| crystal | symmetry | case | theory | remark | net magnetic moment [μB/atom] | measured |
|---|---|---|---|---|---|---|
| CuCa2B2O6 | R-3m | pressure: 12 GPa | GGA-PBE | - | 0.09 | - |
| CuCo | R-3m | uniaxial strain ε = +0.75% along [11-20] | LDA | - | 0.77 | - |
| Co3SrO4 | P1 | - | r²SCAN | - | 0.00 | - |
| AlMnBi2O6 | P4/mmm | - | LDA | doubtful | 0.27 | - |
| CuNi3 | Cmmm | - | r²SCAN | - | 0.44 | - |
| Ru2Co2PtAl5 | P4mm | -1.2% uniaxial strain along [001] | GGA-PBE | - | 0.03 | - |
| Ni3Fe2Mn | P4/mmm | - | GGA-PBE | - | 1.56 | - |
| SnHgCu2O4 | I-42m | - | GGA-PBE | - | 0.03 | - |
| CrPS4 | C2/m | -2.25% biaxial strain in the (001) plane | LDA | - | 0.50 | - |
| NiPtFeMn | Cmmm | pressure: 1.5 GPa | r²SCAN | - | 1.69 | - |
| Pb2MnN2 | I4/mmm | - | GGA-PBEsol | - | 0.60 | - |
| VNaO2 | C2/m | +2.4% (100) biaxial strain | GGA-PBEsol | - | 0.00 | - |
| NiPtCoFe | Pmmm | -0.8% (010) biaxial strain | GGA-PBEsol | - | 1.38 | unstrained Fe0.25Co0.25Ni0.25Pt0.25 (alloy, Fm-3m): saturation moment per atom = 1.456 μB (50 K, isothermal magnetization curve) |
| α-sodium iridate | - | -1.5% (001) biaxial strain | GGA-PBE | - | 0.17 | - |
| cubic perovskite strontium ferrate(IV) | - | - | revPBE | - | 0.68 | saturation moment per atom = 0.7 μB (in a saturating field, 4 K, pulsed-field magnetization along [111]) |
| NiZnO2 | R-3m | - | BLYP | - | 0.50 | - |
| MnLi2F5 | C2/c | - | TPSS | not the ground state | 0.50 | - |
| SnFe2PbO6 | R3 | shear strain of +6.75% between the [1-100] and [11-20] directions | GGA-PBE | - | 0.00 | - |
| TiSi2 | Fm-3m | - | vdW-DF-cx | - | 0.00 | - |
| Cu7Co2Fe3 | P-4m2 | pressure: 8 GPa | GGA-PBE | - | 0.94 | - |
| CoCr3S4Br4 | - | atomically thin sheet, uniaxial strain ε_xx = +1.2%, x ∥ shortest lattice vector | GGA-PBEsol | - | 0.75 | - |
| NbVO4 | Cmmm | -0.5% (100) biaxial strain | GGA-PBEsol | - | 0.31 | - |
| NbMoCo6 | P-6m2 | - | GGA-PBEsol | doubtful | 0.00 | - |
| ReWSe2Te2 | P-6m2 | - | PBE+D3(BJ) | - | 0.00 | - |
| Co3Ge2 | P-6m2 | uniaxial strain ε = -1.5% along [0001] | optB88-vdW | - | 0.36 | - |
| Sr2NiMoO6 | Fm-3m | at 4.5 GPa | PBEsol+U | - | 0.20 | - |
| HfMo2ReS8 | P3m1 | - | PBE+D3(BJ) | - | 0.04 | - |
| vanadium monoselenide | P63/mmc | - | SCAN | not the ground state | 1.42 | - |
| AlCo2Ti | P4/mmm | - | RPBE | - | 0.24 | AlCo2Ti (Fm-3m): saturation moment per atom = 0.185 μB |
| Zn2Mn3Cr3C2 | P-4m2 | - | r2SCAN+rVV10 | - | 1.72 | - |
| Ni | Fm-3m | - | LDA | - | 0.57 | saturation moment per atom = 0.61 μB (fcc, 0 K) |
| MnFeCoNi | Pmm2 | +0.8% biaxial strain in the (001) plane | r2SCAN+rVV10 | - | 2.09 | unstrained MnFeCoNi (fcc, Fm-3m): saturation moment per atom = 0.19 μB (as-cast, not at 0 K) |